First-principles data

Within PBE, cubic La2Zr2O7 in Fd-3m, no. 227 is found to have a volume per atom of 14.6 Å³ per atom. Measurements on it find a volume of 14.26 Å³/atom (diffraction).
Within r2SCAN, a 2D form of Bi2Sb2SeTe2S3 is found to have a VBM depth below vacuum of 5.51 eV.
Within WC, a (100)-oriented orthorhombic TaMo surface in Cmmm, no. 65 (11.2 Å thick) is found to have a D(E) averaged from about 0.2 eV below to about 0.2 eV above E_F of 1.151 states/eV per atom.
Arsenic incorporated on the sulfur sublattice (next to 3 Cd and 1 Mg) in rhombohedral MgCdS2 in R3m, no. 160 (substituted fraction x = 1/14) was studied in PBE, where its cell spin magnetic moment equals 0.998 μ_B and its largest atomic spin magnetic moment equals 0.233 μ_B.
A thin film exposing the (110) face of IrAl (thickness ≈ 11 Å) was studied in LDA, where its D(E) averaged from about 0.2 eV below to about 0.2 eV above E_F equals 0.310 states/eV per atom.
Within PBE, LaYP2O8 in I-4m2 (remark: doubtful) is found to have an electron effective mass of 2.20 m0.
The (100) surface of GeSiO4 in C2/m (8.7 Å film) was studied in PBEsol, where its VBM depth below vacuum equals 6.41 eV.
Within HSE06@PBE, hafnium incorporated on the silicon sublattice in willemite-II Si3N4 in I-43d, no. 220 (substituted fraction x = 1/12) is found to have a computed maximum bandgap in the neighbourhood of the Fermi energy of 4.963 eV and a computed E_LUMO − E_HOMO of 4.963 eV. In the lab, undoped Si3N4 (amorphous) shows a band gap of 5.0 eV (stoichiometric).